DFT results

DFT-r2SCAN predicts that K2VCl3F (space group Immm) (remark: not the ground state) has a volume of 23.4 Å3/atom.

DFT-r2SCAN predicts that ZrTi3N2 (space group Amm2, No. 38) has a volume of 13.2 Å3/atom.

r²SCAN+rVV10 predicts that MgTeMoO6 (space group P2_12_12, No. 18) has a volume of 12.9 Å3/atom. In the lab, MgTeMoO6 (P21212) shows a volume of 13.12 Å³/atom (296 K, diffraction).

r²SCAN+rVV10 predicts that Ni2SnAs (space group Pmmn, No. 59) has a volume of 15.2 Å3/atom.

DFT-PBEsol gives Cr2Co3Ir3 (space group Fmmm) (remark: doubtful) a volume of 12.0 Å3/atom.

MACE-MPA-0+D3(BJ) (machine-learned potential) gives AgBGeO4 (space group I-4, No. 82) a volume of 12.2 Å3/atom.

TPSS gives SrMg2AsP (space group Cmmm) a volume of 23.8 Å3/atom.

PET-OMat-S (machine-learned potential) predicts that MgSc2Ge2 (space group P4/mbm, No. 127) has a volume of 19.5 Å3/atom.

PET-OMat-S (machine-learned potential) predicts that Pt5B2 (space group C2/c, No. 15) has a volume of 13.7 Å3/atom.

HISS gives BaHfP2 (space group C2/m) a volume of 24.5 Å3/atom.

DFT-PBEsol predicts that BaCuCrTeS2 (space group P21/m) has a volume of 22.3 Å3/atom.

PET-OMat-S (machine-learned potential) predicts that Li2AlGaSe4 (space group Pc, No. 7) has a volume of 23.9 Å3/atom.